DFT results

r2SCAN+rVV10 predicts that cubic double perovskite Sr<sub>2</sub>CrSbO<sub>6</sub> has a largest atomic magnetic moment of 2.38 μ_B, a spontaneous magnetization of 0.00 T and an energy of the lowest non-ferromagnetic order relative to the ferromagnetic state of -7.7 meV per magnetic atom. When Sr2CrSbO6 (P-1) is measured, the ordered moment is 2.368 μB (for Cr, 2 K, neutron powder diffraction).
DFT (r2SCAN) predicts that cubic GdPd<sub>6</sub>Ag (space group No. 225) (remark: the magnetic order is undecided) has a largest atomic magnetic moment of 7.00 μ_B, a spontaneous magnetization of 0.00 T, an unsigned degree of spin polarisation at E<sub>F</sub> of 0.0 % and an energy of the lowest non-ferromagnetic order relative to the ferromagnetic state of -2 meV per magnetic atom.
DFT (PBE) gives Ta5Fe3Ir2Sb5 (space group Imm2) a largest atomic magnetic moment of 0.14 μ_B, a spontaneous magnetization of 0.02 T, an unsigned degree of spin polarisation at E<sub>F</sub> of 8 % and an energy of the lowest non-ferromagnetic order relative to the ferromagnetic state of 0.0 meV per magnetic atom.
DFT (r2SCAN) predicts that tetragonal Cu<sub>3</sub>CoCrSe<sub>4</sub> (space group No. 111) has a largest atomic magnetic moment of 2.94 μ_B, a spontaneous magnetization of 0.00 T, an unsigned degree of spin polarisation at E<sub>F</sub> of 0.0 % and an energy of the lowest non-ferromagnetic order relative to the ferromagnetic state of -198 meV per magnetic atom.
r2SCAN+rVV10 predicts that AgTi3Te6 (space group P-31m) (remark: the magnetic order is undecided) has a largest atomic magnetic moment of 0.51 μ_B, a spontaneous magnetization of 0.00 T, an unsigned degree of spin polarisation at E<sub>F</sub> of 0.0 % and an energy of the lowest non-ferromagnetic order relative to the ferromagnetic state of -1 meV per magnetic atom.
DFT (r2SCAN) predicts that monoclinic lithium rhodate(IV) (space group No. 12) (remark: the magnetic order is undecided) has a largest atomic magnetic moment of 0.55 μ_B, a spontaneous magnetization of 0.22 T, an unsigned degree of spin polarisation at E<sub>F</sub> of 100 % and an energy of the lowest non-ferromagnetic order relative to the ferromagnetic state of 2 meV per magnetic atom.
r2SCAN+rVV10 predicts that rhombohedral LiZr<sub>2</sub>RuS<sub>6</sub> (space group No. 148) has a largest atomic magnetic moment of 0.64 μ_B, a spontaneous magnetization of 0.06 T, an unsigned degree of spin polarisation at E<sub>F</sub> of 100 % and an energy of the lowest non-ferromagnetic order relative to the ferromagnetic state of 9 meV per magnetic atom.
DFT (r2SCAN) predicts that LiCoSb (space group F-43m) has a largest atomic magnetic moment of 1.71 μ_B, a spontaneous magnetization of 0.00 T, an unsigned degree of spin polarisation at E<sub>F</sub> of 0.0 % and an energy of the lowest non-ferromagnetic order relative to the ferromagnetic state of -87.6 meV per magnetic atom.
DFT (r2SCAN) gives cubic MgCoNi<sub>6</sub>H<sub>2</sub> (space group No. 225) a largest atomic magnetic moment of 2.26 μ_B, a spontaneous magnetization of 0.57 T, an unsigned degree of spin polarisation at E<sub>F</sub> of 80 % and an energy of the lowest non-ferromagnetic order relative to the ferromagnetic state of 138 meV per magnetic atom.
r2SCAN+rVV10 predicts that rhombohedral SrCoOSe (space group No. 160) has a largest atomic magnetic moment of 2.15 μ_B, a spontaneous magnetization of 0.00 T and an energy of the lowest non-ferromagnetic order relative to the ferromagnetic state of -42 meV per magnetic atom.
r2SCAN+U gives tetragonal tungsten tetrafluoride (space group No. 139) a largest atomic magnetic moment of 0.87 μ_B, a spontaneous magnetization of 0.00 T and an energy of the lowest non-ferromagnetic order relative to the ferromagnetic state of -43 meV per magnetic atom.
DFT (r2SCAN) predicts that tetragonal TlCuF<sub>3</sub> (space group No. 140) has a largest atomic magnetic moment of 0.72 μ_B, a spontaneous magnetization of 0.00 T and an energy of the lowest non-ferromagnetic order relative to the ferromagnetic state of -60 meV per magnetic atom.
r2SCAN+U predicts that monoclinic CdMnV<sub>2</sub>O<sub>6</sub> (space group No. 12) has a largest atomic magnetic moment of 4.02 μ_B, a spontaneous magnetization of 0.53 T and an energy of the lowest non-ferromagnetic order relative to the ferromagnetic state of 3 meV per magnetic atom.
DFT (r2SCAN) gives Na3TcO4 (space group Pmn21) a largest atomic magnetic moment of 0.93 μ_B, a spontaneous magnetization of 0.00 T and an energy of the lowest non-ferromagnetic order relative to the ferromagnetic state of -1.4 meV per magnetic atom.
DFT (r2SCAN) gives AgMn2FeSe4 (space group I-42m) a largest atomic magnetic moment of 4.12 μ_B, a spontaneous magnetization of 0.00 T and an energy of the lowest non-ferromagnetic order relative to the ferromagnetic state of -451 meV per magnetic atom.
r2SCAN+rVV10 gives Nb3C14Te6 (space group P3) (remark: the magnetic order is undecided) a largest atomic magnetic moment of 0.34 μ_B, a spontaneous magnetization of 0.04 T and an unsigned degree of spin polarisation at E<sub>F</sub> of 18 %.
r2SCAN+U predicts that monoclinic MnSnO<sub>4</sub> (space group No. 13) has a largest atomic magnetic moment of 2.60 μ_B, a spontaneous magnetization of 0.00 T and an energy of the lowest non-ferromagnetic order relative to the ferromagnetic state of -1.9 meV per magnetic atom.
DFT (r2SCAN) predicts that tetragonal Ni<sub>2</sub>CoAl (space group No. 123) has a largest atomic magnetic moment of 1.75 μ_B, a spontaneous magnetization of 0.55 T, an unsigned degree of spin polarisation at E<sub>F</sub> of 66 % and an energy of the lowest non-ferromagnetic order relative to the ferromagnetic state of 227 meV per magnetic atom.
r2SCAN+U gives rhombohedral NiMnCr<sub>2</sub>O<sub>6</sub> (space group No. 146) a largest atomic magnetic moment of 2.81 μ_B and an energy of the lowest non-ferromagnetic order relative to the ferromagnetic state of -39 meV per magnetic atom.
r2SCAN+U gives hexagonal BaV<sub>2</sub>F<sub>6</sub> (space group No. 194) a largest atomic magnetic moment of 2.14 μ_B, a spontaneous magnetization of 0.00 T and an energy of the lowest non-ferromagnetic order relative to the ferromagnetic state of -178.9 meV per magnetic atom.
r2SCAN+rVV10 gives orthorhombic Cs<sub>2</sub>CrSe<sub>2</sub> (space group No. 72) a largest atomic magnetic moment of 3.35 μ_B, a spontaneous magnetization of 0.00 T and an energy of the lowest non-ferromagnetic order relative to the ferromagnetic state of -71.8 meV per magnetic atom.
DFT (PBE) predicts that trigonal Na<sub>2</sub>Gd<sub>6</sub>C<sub>3</sub>F<sub>8</sub> (space group No. 164) has a largest atomic magnetic moment of 6.83 μ_B, a spontaneous magnetization of 0.00 T and an energy of the lowest non-ferromagnetic order relative to the ferromagnetic state of -2 meV per magnetic atom.
hybrid DFT (HSE06) predicts that monoclinic vanadium monoxide (space group No. 12) has a largest atomic magnetic moment of 2.13 μ_B and a spontaneous magnetization of 0.00 T.
DFT (r2SCAN) predicts that elpasolite Rb<sub>2</sub>NaCrF<sub>6</sub> has a largest atomic magnetic moment of 2.40 μ_B, a spontaneous magnetization of 0.24 T and an energy of the lowest non-ferromagnetic order relative to the ferromagnetic state of 0.0 meV per magnetic atom.
DFT (PBE) gives La4Mn (space group P-3m1) a largest atomic magnetic moment of 3.65 μ_B, a spontaneous magnetization of 0.21 T, an unsigned degree of spin polarisation at E<sub>F</sub> of 13 % and an energy of the lowest non-ferromagnetic order relative to the ferromagnetic state of 1 meV per magnetic atom.
DFT (r2SCAN) gives VReFe2 (space group F-43m) a largest atomic magnetic moment of 2.65 μ_B, a spontaneous magnetization of 1.09 T, an unsigned degree of spin polarisation at E<sub>F</sub> of 58 % and an energy of the lowest non-ferromagnetic order relative to the ferromagnetic state of 9 meV per magnetic atom.
r2SCAN+U+rVV10 gives Co2CrCl6 (space group C2/m) (remark: the magnetic order is undecided) a largest atomic magnetic moment of 3.47 μ_B and an energy of the lowest non-ferromagnetic order relative to the ferromagnetic state of -2 meV per magnetic atom.
r2SCAN+U+rVV10 gives monoclinic LiMnRuBr<sub>6</sub> (space group No. 5) a largest atomic magnetic moment of 4.53 μ_B, a spontaneous magnetization of 0.00 T and an energy of the lowest non-ferromagnetic order relative to the ferromagnetic state of -45 meV per magnetic atom.
DFT (r2SCAN) predicts that orthorhombic EuZrS<sub>3</sub> (space group No. 62) has a largest atomic magnetic moment of 6.72 μ_B, a spontaneous magnetization of 0.00 T and an energy of the lowest non-ferromagnetic order relative to the ferromagnetic state of -6 meV per magnetic atom.
DFT (PBE) gives tetragonal chromium sulfide bromide (space group No. 109) a largest atomic magnetic moment of 2.73 μ_B, a spontaneous magnetization of 0.53 T and an energy of the lowest non-ferromagnetic order relative to the ferromagnetic state of 26 meV per magnetic atom. As measured, CrSBr (orthorhombic FeOCl-type, Pmmn) has an ordered moment of 3.09 μB (for Cr, 1.8 K, neutron powder diffraction). As measured, CrSBr (orthorhombic layered van der Waals, Pmmn) has a saturation moment per atom of 0.9167 μB (single crystal, in a saturating field, magnetization).
DFT (r2SCAN) gives tetragonal LiSc<sub>2</sub>Cl<sub>6</sub> (space group No. 136) (remark: the magnetic order is undecided) a largest atomic magnetic moment of 0.33 μ_B, a spontaneous magnetization of 0.06 T and an energy of the lowest non-ferromagnetic order relative to the ferromagnetic state of 1 meV per magnetic atom.
DFT (r2SCAN) predicts that AgPdF3 (space group R-3c) has a largest atomic magnetic moment of 1.29 μ_B, a spontaneous magnetization of 0.00 T and an energy of the lowest non-ferromagnetic order relative to the ferromagnetic state of -182.8 meV per magnetic atom.